Zr2PtSi2 (space group Immm, no. 71) by OFR2 → D(E) averaged from about 0.2 eV below to about 0.2 eV above E_F 0.546 states/eV per atom
Au3Mg4 (space group I4/mmm, no. 139), (110)-plane biaxial strain: +3.6% by rMS-RPBEl → D(E) averaged from about 0.2 eV below to about 0.2 eV above E_F 0.314 states/eV per atom
Lu2NiIrAl4 (space group Amm2, no. 38), +3% (010) biaxial strain, out-of-plane dimension fixed by r2SCAN → D(E) averaged from about 0.2 eV below to about 0.2 eV above E_F 0.460 states/eV per atom, strain energy 20.15 meV atom⁻¹, average in-plane normal stress (+ tensile, − compressive) 6.061 GPa
Hf2Mg2C (space group R-3m, no. 166), in the Hf2In2C lattice by r2SCAN → D(E) averaged from about 0.2 eV below to about 0.2 eV above E_F 0.397 states/eV per atom
Co2MnAl4 (space group I4mm, no. 107) by r²SCAN+rVV10 (remark: not the ground state; doubtful) → D(E) averaged from about 0.2 eV below to about 0.2 eV above E_F 0.610 states/eV per atom
WCo2Ni (space group P4/mmm, no. 123), +2.4% uniaxial deformation along [001], cell otherwise fixed by r²SCAN+rVV10 (remark: doubtful: the average over energy may be far from the value at the Fermi level itself, and can even change the other way) → D(E) averaged from about 0.2 eV below to about 0.2 eV above E_F 0.548 states/eV per atom
HfFe6Ir (space group P4/mmm) by OFR2 → D(E) averaged from about 0.2 eV below to about 0.2 eV above E_F 0.630 states/eV per atom, DOS spin polarization near E_F 0.15 %, highest spin moment of any atom 2.643 Bohr magnetons
ε-Fe3Ge by r²SCAN+SOC → D(E) averaged from about 0.2 eV below to about 0.2 eV above E_F 0.532 states/eV per atom, highest spin moment of any atom 2.516 Bohr magnetons, magnitude of the largest atomic orbital magnetic moment 0.049 Bohr magnetons [measured: ordered moment = 2 μB (hexagonal kagome, Mn3Sn type, for Fe)]
InAlSb2 (space group Cm, no. 8) by r2SCAN → D(E) averaged from about 0.2 eV below to about 0.2 eV above E_F 0.397 states/eV per atom, Fermi velocity averaged over the Fermi surface 9.170 10⁵ m/s
NiZr4N5 (space group I4/m, no. 87) by r²SCAN+rVV10 → D(E) averaged from about 0.2 eV below to about 0.2 eV above E_F 0.292 states/eV per atom, DOS spin polarization near E_F -22.97 %, highest spin moment of any atom 1.349 Bohr magnetons
Fe2Si (space group P-62m, no. 189), external pressure of 1.5 GPa by WC → D(E) averaged from about 0.2 eV below to about 0.2 eV above E_F 0.771 states/eV per atom, DOS spin polarization near E_F -39.02 %, highest spin moment of any atom 2.076 Bohr magnetons
FeMgSe (space group P-3m1) by rev-vdW-DF2 → D(E) averaged from about 0.2 eV below to about 0.2 eV above E_F 0.765 states/eV per atom, DOS spin polarization near E_F -66.81 %, highest spin moment of any atom 2.150 Bohr magnetons
Ag6HgGa (space group P4/mmm, no. 123) by HISS → D(E) averaged from about 0.2 eV below to about 0.2 eV above E_F 0.276 states/eV per atom
PtZrSe3Te (space group Pm, no. 6), -0.75% uniaxial deformation along [001] by r²SCAN+rVV10 → D(E) averaged from about 0.2 eV below to about 0.2 eV above E_F 0.119 states/eV per atom, strain energy 0.378 meV atom⁻¹, σ (uniaxial, tension positive) -0.638 GPa
NbW7 (space group P4/mmm), +1.2% uniaxial strain along [110] by r2SCAN → D(E) averaged from about 0.2 eV below to about 0.2 eV above E_F 0.338 states/eV per atom, strain energy 3.055 meV atom⁻¹, σ (uniaxial, tension positive) 5.066 GPa
B2 CoGa (space group Pm-3m, no. 221), +3.6% uniaxial deformation along [001], cell otherwise fixed by HISS → D(E) averaged from about 0.2 eV below to about 0.2 eV above E_F 0.304 states/eV per atom, Fermi velocity averaged over the Fermi surface 3.151 10⁵ m/s
Ag9Cu (space group C2/m, no. 12), external pressure of 4 GPa by r2SCAN → D(E) averaged from about 0.2 eV below to about 0.2 eV above E_F 0.236 states/eV per atom
LuPd4 (space group I4/m, no. 87) by BEEF-vdW → D(E) averaged from about 0.2 eV below to about 0.2 eV above E_F 0.438 states/eV per atom
Al5N2P2Bi (space group I-4m2, no. 119) by PBEsol (remark: doubtful) → D(E) averaged from about 0.2 eV below to about 0.2 eV above E_F 0.277 states/eV per atom
WRh2Al (space group P4/mmm, no. 123), (100)-plane biaxial strain: +2% by LDA → D(E) averaged from about 0.2 eV below to about 0.2 eV above E_F 0.341 states/eV per atom, Fermi velocity averaged over the Fermi surface 5.659 10⁵ m/s, strain energy 17.66 meV atom⁻¹, average in-plane normal stress (+ tensile, − compressive) 10.30 GPa
ZrTiSe2Te2 (space group P-3m1) by LDA → D(E) averaged from about 0.2 eV below to about 0.2 eV above E_F 0.514 states/eV per atom
CoCu2 (space group P-3m1, no. 164), +3% (0001) biaxial strain, out-of-plane dimension fixed by LDA → D(E) averaged from about 0.2 eV below to about 0.2 eV above E_F 0.868 states/eV per atom, Fermi velocity averaged over the Fermi surface 3.618 10⁵ m/s, DOS spin polarization near E_F -58.62 %, highest spin moment of any atom 1.521 Bohr magnetons, magnetocrystalline anisotropy energy E_MCA (positive favors an easy axis) 0.010 meV atom⁻¹, uniaxial magnetocrystalline anisotropy constant K_u (positive for easy axis) 0.142 MJ/m³
Al3Se2 (space group R-3m, no. 166) by MS2 → D(E) averaged from about 0.2 eV below to about 0.2 eV above E_F 0.316 states/eV per atom
MnNiGa4 (space group P4/mmm, no. 123) by PBEsol → D(E) averaged from about 0.2 eV below to about 0.2 eV above E_F 0.483 states/eV per atom, DOS spin polarization near E_F -14.90 %, highest spin moment of any atom 2.195 Bohr magnetons
Ta2C (space group I4/mcm, no. 140) by r2SCAN → D(E) averaged from about 0.2 eV below to about 0.2 eV above E_F 0.437 states/eV per atom
CrMn2Co (space group Fm-3m, no. 225) by PBEsol (remark: doubtful) → D(E) averaged from about 0.2 eV below to about 0.2 eV above E_F 0.388 states/eV per atom, Fermi velocity averaged over the Fermi surface 3.208 10⁵ m/s, DOS spin polarization near E_F 30.53 %, modulus of rigidity (Hill average) 114.7 GPa, isotropic Young's modulus in the Voigt–Reuss–Hill (VRH) scheme 288.1 GPa, second-order elastic constant C11 321.9 GPa
AgCuIn2 (space group P-6m2, no. 187), in the PdCuIn2 lattice by BEEF-vdW → D(E) averaged from about 0.2 eV below to about 0.2 eV above E_F 0.336 states/eV per atom, Fermi velocity averaged over the Fermi surface 10.06 10⁵ m/s
CdIr2Ga2 (space group P4/mbm, no. 127) by HSE06 → D(E) averaged from about 0.2 eV below to about 0.2 eV above E_F 0.198 states/eV per atom
D022 NbAl3 (space group I4/mmm), +2% biaxial strain in the (110) plane by LDA → D(E) averaged from about 0.2 eV below to about 0.2 eV above E_F 0.167 states/eV per atom, Fermi velocity averaged over the Fermi surface 2.894 10⁵ m/s, strain energy 12.66 meV atom⁻¹, average in-plane normal stress (+ tensile, − compressive) 6.435 GPa
ErZrBi (space group P4/nmm, no. 129) by MS-B86bl (remark: doubtful) → D(E) averaged from about 0.2 eV below to about 0.2 eV above E_F 2.181 states/eV per atom
CoVAl (space group I4mm, no. 107) by AM05+SOC → D(E) averaged from about 0.2 eV below to about 0.2 eV above E_F 0.950 states/eV per atom
Hf2ReS3Se3 (space group Cm), -0.5% biaxial strain in the (001) plane by r²SCAN+D3(BJ)-ATM → D(E) averaged from about 0.2 eV below to about 0.2 eV above E_F 0.173 states/eV per atom